{"compound": "Zr3RhSi3Ge2", "space_group": "P-62m", "method": "r²SCAN", "formation enthalpy [eV atom⁻¹]": -0.6}
{"compound": "Cu2Hg2S5Sc2Te", "space_group": "P1, triclinic", "method": "WC", "remark": "doubtful: it includes the strain energy of another functional's geometry", "formation enthalpy [eV atom⁻¹]": -0.7}
{"compound": "InScB2N4", "space_group": "I-42m", "method": "DD-RSH-CAM", "theoretical bandgap energy [eV]": 3.6}
{"compound": "10H-zinc sulfide", "space_group": "P6_3mc, hexagonal", "method": "r2SCAN+D3(BJ)-ATM", "lowest Γ-point phonon frequency excluding acoustic modes (imaginary reported as negative) [cm⁻¹]": 27.80, "one-third of the trace of the high-frequency dielectric tensor": 5.424, "zero-frequency electronic refractive index (directional average)": 2.329, "optical birefringence (extraordinary minus ordinary)": 0.005, "experiment": "ZnS (phase not stated): electronic permittivity = 5.07 (square of refractive index, labelled sodium D line); ZnS (sphalerite, F-43m): refractive index = 2.37 (at 589 nm, mineral); ZnS (wurtzite, P63mc): size of the birefringence = 0.004 (single crystal, at 1400 nm)"}
{"compound": "Cs2SnSb2", "space_group": "Ibam", "method": "DFT-LDA", "formation enthalpy [eV atom⁻¹]": -0.4}
{"compound": "Cu8NiPt", "space_group": "P4/m, tetragonal", "system": "-0.8% biaxial strain in the (001) plane", "method": "HSE", "theoretical bandgap energy [eV]": 0.0}
{"compound": "Cs2ScBiTe4", "space_group": "P2/m", "method": "HSE", "formation enthalpy [eV atom⁻¹]": -1.1}
{"compound": "CHf4N", "space_group": "Cmmm, orthorhombic", "method": "SevenNet-0 (machine-learned potential)", "volume per atom [Å³/atom]": 16}
{"compound": "CaMgO2Rh2", "space_group": "Fmmm, orthorhombic", "method": "HSE", "remark": "without LO-TO splitting", "maximum zone-center phonon frequency (no LO-TO splitting) [cm⁻¹]": 710}
{"compound": "RbTaF6", "space_group": "Fm-3m", "system": "+3% uniaxial strain along [111], other dimensions held", "method": "vdW-DF-C09", "theoretical minimum direct band gap [eV]": 6.562}
{"compound": "CuTi", "space_group": "Pmmm, orthorhombic", "system": "on the lattice of TiIr", "method": "HSE", "magnetic moment [μB per atom]": 0.6}
{"compound": "NiPd2Si6", "space_group": "P-3m1, trigonal", "method": "r²SCAN", "volume per atom [Å³/atom]": 15}
{"compound": "As2Ga4PSb", "space_group": "I-4, tetragonal", "system": "-1% uniaxial strain along [110]", "method": "r²SCAN", "lowest Γ-point phonon frequency excluding acoustic modes (imaginary reported as negative) [cm⁻¹]": 78.57}
{"compound": "Se3Ta2", "space_group": "P2_1/m, monoclinic", "system": "+2.4% biaxial strain in the (100) plane, other dimensions held", "method": "MACE-MPA-0 (machine-learned potential)", "lowest Γ-point phonon frequency excluding acoustic modes (imaginary reported as negative) [cm⁻¹]": 58.47}
{"compound": "ordered Ga0.25Al0.75N", "space_group": "Amm2, orthorhombic", "system": "+2% uniaxial strain along [100], other dimensions held", "method": "GGA-PBEsol", "theoretical bandgap energy [eV]": 3.1, "experiment": "Ga0.25Al0.75N (alloy, P63mc): band gap = 5.2 eV (film, doped, 295 K, photoluminescence)"}
{"compound": "NaMoTl2F6", "space_group": "Fm-3m", "system": "+2% biaxial strain in the (111) plane", "method": "GGA-PBEsol", "magnetic moment [μB per atom]": 0.3}
{"compound": "ClH6IO2", "space_group": "R3m, rhombohedral", "system": "-3% biaxial strain in the (0001) plane", "method": "HSE06+D3", "lowest Γ-point phonon frequency excluding acoustic modes (imaginary reported as negative) [cm⁻¹]": 57.36}
{"compound": "HfPt", "space_group": "Cmcm", "system": "on the lattice of TiPt", "method": "HSE", "mean density of states in a window of roughly ±0.2 eV centred on EF [states/eV per atom]": 0.389, "mean Fermi velocity ⟨vF⟩ [10⁵ m/s]": 4.423}
{"compound": "SbSeCl", "space_group": "P21/m", "method": "SevenNet-0+D3(BJ) (machine-learned potential)", "remark": "without LO-TO splitting", "maximum zone-center phonon frequency (no LO-TO splitting) [cm⁻¹]": 202}
{"compound": "ordered Ba0.5Sr0.5Cl2", "space_group": "P4/mmm, tetragonal", "system": "1 + 1 superlattice", "method": "GGA-PBEsol", "volume per atom [Å³/atom]": 29}
{"compound": "TiAuZnAl", "space_group": "F-43m", "method": "SevenNet-l3i5 (machine-learned potential)", "lowest Γ-point phonon frequency excluding acoustic modes (imaginary reported as negative) [cm⁻¹]": 101.1}
{"compound": "gallium(III) selenide", "space_group": "I4_1md, tetragonal", "method": "HSE", "theoretical minimum direct band gap [eV]": 2.778, "experiment": "Ga2Se3 (α, sphalerite, F-43m): smallest direct gap = 2.1 eV"}
{"compound": "CrHf5", "space_group": "P4/mmm, tetragonal", "method": "r²SCAN", "mean density of states in a window of roughly ±0.2 eV centred on EF [states/eV per atom]": 1.154, "spin polarization P close to the Fermi level [%]": -20.06, "maximum local spin moment [μB]": 2.644}
{"compound": "FeLuO6Sr2", "space_group": "Fm-3m, cubic", "method": "HSEsol", "remark": "not the ground state", "electron effective mass [m₀]": 0.88}